Simulation summary

* Ag3Pt (No. 221): PET-OMat-S (machine-learned potential) mean atomic volume 17.0 Å³/atom
* zinc-blende AlAs (F-43m): optB88-vdW mean atomic volume 23.5 Å³/atom; vs expt.: volume 22.67 Å³/atom (diffraction)
* alpha-molybdenum diboride (No. 191): PET-MAD-S 1.6 (machine-learned potential) mean atomic volume 8.8 Å³/atom; vs expt.: volume 8.14 Å³/atom (diffraction)
* β-silicon nitride (No. 176): SevenNet-l3i5 (machine-learned potential) mean atomic volume 10.6 Å³/atom; vs expt.: volume 10.42 Å³/atom (diffraction)
* TiSn3S4Te4 (No. 12): DFT (PBEsol) mean atomic volume 26.8 Å³/atom
* CsKCl2 (Cmcm): DFT (PBEsol) mean atomic volume 34.6 Å³/atom
* InGa3Se4 (P21/m): PET-OMAD-S+D3(BJ) (machine-learned potential) mean atomic volume 24.0 Å³/atom
* W3Ta2MoB2P2 (No. 6): PET-OMAD-S (machine-learned potential) (remark: doubtful: it relaxed to a cell whose proportions differ from the given one's by over 8%) mean atomic volume 13.0 Å³/atom
* half-Heusler ScAuSn: MACE-MPA-0+D3(BJ) (machine-learned potential) mean atomic volume 22.3 Å³/atom; vs expt.: volume 22.04 Å³/atom (diffraction)
* Nb4CrN5 (No. 139): DFT (PBEsol) (remark: not the ground state) mean atomic volume 10.2 Å³/atom
* dicobalt silicide (No. 62): DFT (PBE) mean atomic volume 10.6 Å³/atom; vs expt.: volume 10.89 Å³/atom (diffraction)
* InSbY3Al3N8 (No. 6): PET-OMat-S+D3(BJ) (machine-learned potential) mean atomic volume 13.9 Å³/atom
* RuPtNi4Si6 (I-42m): r2SCAN meta-GGA mean atomic volume 13.4 Å³/atom
* Pb2SnS2Se (No. 156): MACE-MPA-0 (machine-learned potential) mean atomic volume 27.5 Å³/atom
* Mg3Sc (No. 44): DFT (PBEsol) mean atomic volume 22.9 Å³/atom
* PbPTe3 (No. 148): rev-vdW-DF2 mean atomic volume 32.9 Å³/atom